{"compound": "Pt8GeSi7", "space_group": "Pm, #6", "system": "(001) plane strained biaxially by -1.2%", "method": "DFT (PBE)", "density of states within about 0.4 eV of the Fermi energy [states/eV per atom]": 0.256, "strain energy Es [meV/atom]": 4.043, "direction-averaged in-plane stress σip (positive for tension) [GPa]": -3.237}
{"compound": "Hf2V2N3", "space_group": "R3m, #160", "method": "TPSS", "remark": "doubtful: it includes the strain energy of another functional's geometry", "formation energy [eV per atom]": -1.24}
{"compound": "A15 Mo3Ga", "space_group": "Pm-3n", "system": "+1.5% biaxial strain in the (001) plane", "experiment": "unstrained Mo3Ga (Pm-3n): volume 15.11 Å³/atom (300 K, diffraction)", "method": "DFT (PBE)", "volume [A^3/atom]": 15.6}
{"compound": "BiPFe2O6", "space_group": "R3m, #160", "system": "ferromagnetic (10-11) planes stacked antiferromagnetically", "method": "DFT-LDA", "net magnetic moment μ [μB per atom]": 0.00}
{"compound": "PbSi", "space_group": "I-4m2, #119", "method": "DFT (PBE)", "density of states within about 0.2 eV of the Fermi energy [states/eV per atom]": 0.488, "mean carrier speed at the Fermi energy [10⁵ m/s]": 11.53}
{"compound": "InAl2P2Sb", "space_group": "P3m1, #156", "method": "DFT (PBEsol)", "bulk modulus B [GPa]": 66}
{"compound": "YBiIn2O6", "space_group": "P-3m1, #164", "system": "(0001) plane strained biaxially by +3%", "method": "SevenNet-l3i5 (machine-learned potential)", "strain energy Es [meV/atom]": 15.24, "direction-averaged in-plane stress σip (positive for tension) [GPa]": 5.064}
{"compound": "FeCo2Ni4Au", "space_group": "Pmm2, #25", "system": "(100) plane strained biaxially by +2%", "method": "WC", "net magnetic moment μ [μB per atom]": 1.05}
{"compound": "Al2TeSe", "space_group": "R3m", "method": "PBE+D3", "calculated band gap [eV]": 1.04}
{"compound": "cubic perovskite CaSnO3", "space_group": "Pm-3m, #221", "experiment": "volume 10.97 Å³/atom (diffraction)", "method": "MACE-MPA-0+D3(BJ) (machine-learned potential)", "volume [A^3/atom]": 13.2}
{"compound": "LaB6", "space_group": "Pm-3m, #221", "system": "at 7.5 GPa", "method": "DFT (PBEsol)", "lowest zone-centre optic mode frequency (negative when imaginary) [1/cm]": 202.8}
{"compound": "Cd6RuPtC2", "space_group": "P4/mmm, #123", "method": "DFT (PBE)", "net magnetic moment μ [μB per atom]": 0.10}